At the r2SCAN+rVV10 level, a 2D slab of Sn$_{2}$GeZnO$_{4}$ [No. 6] (layer number N = 1) shows an electron effective mass of 1.98 m_e.
At the PBEsol level, ScBr$_{2}$Cl [No. 6] shows a formation energy of -1.93 eV/atom.
At the LAK level, a sheet of MnBi2Te4 [R-3m] (2 layers) shows a largest spin moment on one atom of 4.323 μB.
According to PET-MAD-S 1.6 (machine-learned potential), In3AlAsP2Sb [Ima2] has a bulk modulus of 59 GPa.
At the PBEsol level, ZnSiO$_{3}$ [No. 72] shows a volume of 14.1 Å³/atom. When ZnSiO3 (C2/c) is measured, the volume is 11.05 Å³/atom (diffraction).
At the MACE-MPA-0 (machine-learned potential) level, Zr$_{12}$Co$_{2}$AlInSb$_{2}$ [No. 174] shows a formation energy of -0.45 eV/atom.
At the PBE level, In2AlP2As [P3m1] shows a volume of 25.4 Å³/atom.
At the PBEsol level, the (11-20) surface of wurtzite AlAs [P63mc] (6.1 Å film) (remark: doubtful: it includes the strain energy of another functional's geometry) shows a surface energy of 0.78 J/m2.
According to PET-MAD-S 1.6 (machine-learned potential), the (11-20) surface of Hg4ZnS5 [R3m] (4.2 Å film) has a surface energy of 0.22 J/m2.
According to LDA, Mg$_{3}$Zn$_{2}$O$_{5}$ [No. 12] (remark: doubtful) has a hole mass (harmonic mean over directions) of 0.962 m_e.
According to r²SCAN, S substituting for N (site 7 of 8) in YSc5In2N8 [R3m] (1 in 24) has a substitution energy of 0.87 eV.
According to HSE06@PBE, the ZrGeO$_{4}$(0 1 0) surface [No. 65] (film thickness 6.7 Å) has a computed band gap of 3.69 eV.
According to PBE+D3(BJ), a 2D slab of MoReS$_{2}$Se$_{2}$ [No. 8] (2-layer stack) has a cleavage energy of 0.64 J/m2.
At the HSE06@PBE level, AgGaSSe [No. 9] shows a computed band gap of 1.61 eV. When AgGaSSe (alloy, I-42d) is measured, the band gap is 2.33 eV (nanostructure, UV-vis absorption edge extrapolation).
According to PBE, the NaCl-type TlI(0 0 1) surface (film thickness 14.2 Å) has a mean distance to the nearest neighbour of 3.406 Å, a distance between the film's outermost nuclei of 10.52 Å and a shortest distance between two atoms of 3.388 Å.
At the PBEsol level, MgCdZn4O5Cl [P1] (far pair) (remark: doubtful) shows an interaction energy of the pair (negative for attraction) of 0.147 eV.
At the LDA level, the MgZnO$_{2}$(0 1 0) surface [No. 26] (film thickness 5.7 Å) shows an ionization potential of 6.76 eV.
At the PBE level, Al$_{2}$PAs [No. 31] shows a volume of 22.2 Å³/atom.
According to PBE, the GaAlSb$_{2}$(0 1 0) surface [No. 8] (film thickness 11.2 Å) has a work function of 4.29 eV.
According to PBE+D3(BJ), a neutral Ga vacancy in GaAs (supercell of 54 atoms, under arsenic-rich conditions) (remark: doubtful: it includes the strain energy of another functional's geometry) has a formation energy of 2.43 eV.
At the PBEsol level, the TiNbSi$_{4}$(1 1 0) surface [No. 22] (film thickness 4.1 Å) shows a mean distance to the nearest neighbour of 2.476 Å, a distance between the film's outermost nuclei of 2.665 Å and a shortest distance between two atoms of 2.404 Å.
According to MACE-MPA-0 (machine-learned potential), HfWTe$_{8}$ [No. 89] has an elastic constant C44 of 19.56 GPa.
According to r²SCAN, the NbWSi$_{4}$(1 0 0) surface [No. 65] (film thickness 9.1 Å) has a mean distance to the nearest neighbour of 2.577 Å, a distance between the film's outermost nuclei of 7.020 Å and a shortest distance between two atoms of 2.497 Å.
At the HSE06 level, Al4TeSeS2 [P3m1, trigonal] shows a computed widest gap near the Fermi level of 1.288 eV and a computed gap between filled and empty levels of 1.288 eV.
According to r²SCAN, TaVO$_{5}$ [No. 11] has a formation energy of -2.77 eV/atom.
At the r2SCAN+D3(BJ) level, a sheet of WTe2 [Pmn21] (2 layers) shows a density of states within about 0.2 eV of the Fermi level of 0.148 states/eV per atom.
At the LDA level, the Ge$_{2}$N$_{2}$O(0 1 0) surface [No. 36] (film thickness 11.6 Å) shows an electron affinity of 4.89 eV.
At the PBEsol level, Pb5S4Te [I4/m] shows a formation energy of -0.49 eV/atom.
According to PBE, a Ga dopant on an Al site in Ti$_{2}$AlC MAX phase [No. 194] (1-in-8 replacement) has a density of states within about 0.4 eV of the Fermi level of 0.403 states/eV per atom.
According to PBE, Al$_{3}$As$_{2}$P [No. 44] has a highest zone-centre vibration of the computed cell of 408.0 cm⁻¹.
At the PBE+D3(BJ) level, BiSbSeTe2 [R3m] shows a lattice constant a of 4.253 Å, a lattice constant c of 29.33 Å, a density of 7.212 g/cm³, a mean distance to the nearest neighbour of 2.992 Å and a mean spacing of the layers of 9.775 Å.
At the MACE-MPA-0 (machine-learned potential) level, the CoPtSi$_{2}$(1 0 0) surface [No. 31] (film thickness 6.8 Å) shows a surface energy of 1.86 J/m2.